First-principles data

crystal	symmetry	case	lab value	functional	remark	result
SbGaB2N4	Amm2	-	-	MS2	-	mean atomic volume 9.7 Å3/atom
AlGaSb2	P3m1	-	-	MS2	-	reciprocal of the direction-averaged inverse hole effective mass 0.132 m₀
BaHg2P2	P-3m1	-	-	PBEsol	-	DOS within ~0.2 eV of E_F 0.068 states/eV per atom; G_Hill 24.75 GPa; polycrystalline Young's modulus (Hill) 65.51 GPa; stiffness matrix element C11 122.4 GPa; stiffness matrix element C12 38.11 GPa; stiffness matrix element C13 35.44 GPa
ordered Ga1.5Al0.5O3	Cm	sheared by +1.5% between the [100] and [010] axes	-	PET-OMAD-S (machine-learned potential)	-	E_strain 0.725 meV atom⁻¹; stress in shear 1.506 GPa
W2Mo2GeSi7	P4mm	-1.2% biaxial strain in the (001) plane	-	WC	-	DOS within ~0.4 eV of E_F 0.136 states/eV per atom
Zr2Al3C4	P63/mmc	-	-	TPSS	-	DOS within ~0.4 eV of E_F 0.111 states/eV per atom
Sr2AlNbO6	P4/mmm	in the unit cell of Sr2ScNbO6	-	HSE03	-	calculated VBM–CBM gap 1.73 eV
Al2GaP2As	P3m1	-	-	PBE	-	reciprocal of the direction-averaged inverse hole effective mass 0.210 m₀
MgAg2SnSe4	C2/m	-	-	PET-OMAD-S (machine-learned potential)	-	bulk elastic modulus 68 GPa
CuGaBr4	P2/m	-	-	r2SCAN+D3(BJ)	-	calculated minimum direct energy gap 0.620 eV
ordered MoSe1.5Te0.5	P3m1	-	-	PBE+D3(BJ)	doubtful	static k value 16.4
PdAuAg6In4	Cm	-	-	PET-OMat-S (machine-learned potential)	-	bulk elastic modulus 79 GPa
HfNb2TiC4	C2/m	+2.4% biaxial strain in the (001) plane	-	PBE	-	calculated VBM–CBM gap 0.00 eV
La2VMnS6	Fm-3m	-	-	MACE-MPA-0 (machine-learned potential)	not the ground state	mean atomic volume 20.8 Å3/atom
Sc2InGaO6	R3	+3% uniaxial strain along [1-100]	-	r2SCAN	-	E_strain 6.703 meV atom⁻¹; uniaxial tensile stress (negative in compression) 6.224 GPa
Al3Ge2	P4/mbm	-	-	MACE-MPA-0 (machine-learned potential)	without LO-TO splitting	top zone-centre optical mode 273 cm-1
HfPtGe2	Pmn21	-1% biaxial strain in the (001) plane	-	r2SCAN	-	calculated VBM–CBM gap 0.00 eV
ZrGeTe4	Cmc2_1	-	-	vdW-DF-C09	doubtful: the gap is so narrow that the bands may be crossed or inverted	calculated minimum direct energy gap 0.193 eV
MoTe2	-	2D sheet, ε_biax = +0.8% in plane	-	PBE	-	calculated VBM–CBM gap 0.00 eV
ordered Si0.5Ge0.5	P6_3/mmc	-	-	PBEsol	-	DOS within ~0.2 eV of E_F 0.370 states/eV per atom; mean carrier speed at the Fermi energy 11.29 10⁵ m/s
Mn4SeTe3	P4mm	+1% biaxial strain in the (001) plane	-	rev-vdW-DF2	-	net magnetic moment μ 0.00 Bohr magnetons per atom
Pb2CuH6	I4/mmm	-	-	PBEsol	-	density ρ 8.484 g/cm^3; mean NN distance 1.985 angstrom; unit-cell edge length a 3.762 angstrom; c 13.39 angstrom; mean Cu-site bond distance (CN = 2) 1.571 angstrom
CoRuSi2	P4/mmm	-	-	PET-OMat-S (machine-learned potential)	without LO-TO splitting	top zone-centre optical mode 454 cm-1
BaHg2SnSe4	I222	-	-	PW91	doubtful: it includes the strain energy of another functional's geometry	formation energy -0.72 eV atom⁻¹
AuPb4	Ccce	sheared by +3% between the [100] and [001] axes	-	PBEsol	doubtful	E_strain 0.959 meV atom⁻¹
cubic perovskite BaZrO3	-	input structure in space group P4mm	volume 14.73 Å³/atom (diffraction)	LDA	-	mean atomic volume 14.3 Å3/atom
Ni3In2S2	R-3m	-	-	PBE	-	DOS within ~0.2 eV of E_F 0.490 states/eV per atom
β-CuCl	-	biaxial ε_∥ = -0.5%, (0001) plane	unstrained CuCl (F-43m): highest zone-centre phonon 166 cm⁻¹ (4.2 K, inelastic neutron scattering)	PBE	without LO-TO splitting	top zone-centre optical mode 250 cm-1
NbSe2	-	2D sheet, ε_biax = +3.6% in plane	-	SCAN	-	DOS within ~0.2 eV of E_F 0.999 states/eV per atom; E_strain 33.55 meV atom⁻¹; mean normal membrane stress (tension positive) 4.013 N/m
ZrGe2N4	R3m	-	-	PET-MAD-S 1.6 (machine-learned potential)	-	formation energy -0.48 eV atom⁻¹
NbWS2Te2	P-6m2	+0.75% shear strain between [11-20] and [0001]	-	rev-vdW-DF2	-	DOS within ~0.2 eV of E_F 0.742 states/eV per atom; E_strain 0.077 meV atom⁻¹; stress in shear 0.132 GPa
TaReSi	Ima2	+0.5% biaxial strain in the (100) plane	TaReSi (orthorhombic TiFeSi type, Ima2): a = 6.972, b = 11.574, c = 6.657 Å (300 K, powder XRD, on the paper's own axes)	r2SCAN	-	unit-cell edge length a 6.946 angstrom; b 11.57 angstrom; c 6.707 angstrom; density ρ 14.61 g/cm^3; mean NN distance 2.529 angstrom; distance from rhenium to the closest atom in its first coordination shell 2.419 angstrom